LaInO3 in Ibca, No. 73
functional: HSE06
computed direct band gap: 3.18 eV

HgCdSeS in Cc
functional: r2SCAN+rVV10
shear modulus of elasticity: 14 GPa
modulus of elasticity in tension: 39 GPa

Ni2Se in Cmcm, No. 63
functional: r2SCAN+rVV10
shear modulus of elasticity: 33 GPa
modulus of elasticity in tension: 82 GPa

HfTaCO in P21/m, no spin
functional: r2SCAN
volume: 11.7 Å3/atom

YBO3 in Pnma, No. 62, (100) slab
functional: r2SCAN+rVV10
surface formation energy: 1.00 J/m2

DyMg in Pm-3m
functional: r2SCAN
lowest E_f (antisite pair): 0.86 eV

TiMoS3 in P21/m, No. 11
functional: r2SCAN
bulk modulus B0: 95 GPa

cubic double perovskite Ba2MgWO6
functional: HSE06
computed direct band gap: 4.40 eV

GdNiBi in F-43m
functional: PBEsol
density ρ: 10.63 g/cm3
ΔE vs. competing phases: -61 meV atom⁻¹

Ti4TaN4 in I4/m, No. 87, (001) slab
functional: r2SCAN
surface formation energy: 1.65 J/m2

Nb5Si3 in I4/mcm, No. 140
functional: r2SCAN+rVV10
particle elongation (Gibbs–Wulff construction): 1.02
Wulff shape flatness: 1
relative area of the most exposed facet family in the Wulff construction: 43.9 %
weighted surface energy of the Wulff shape: 2.74 J/m2
formation energy of a 5-nanometer particle: -0.411 eV per atom
sphericity of the equilibrium crystal shape: 0.97

SrSiN2 in P21/c, No. 14
functional: HSE06
computed bandgap energy: 4.12 eV
experiment: optical gap 4.2 eV (roughly, at an unstated temperature)

La3AuN in Pnma, No. 62, (120) slab
functional: r2SCAN
surface formation energy: 0.87 J/m2

In2O(PO4) in P-1
functional: HSE06
computed direct band gap: 3.60 eV
computed band gap including spin-orbit coupling: 3.35 eV

K2UO4 in I4/mmm, No. 139
functional: r2SCAN
density ρ: 5.08 g/cm3
ΔE vs. competing phases: -65 meV atom⁻¹
cohesive energy of the solid: 5.50 eV per atom

WGa26As27 in F-43m, No. 216
functional: HSE06
computed bandgap energy: 0.64 eV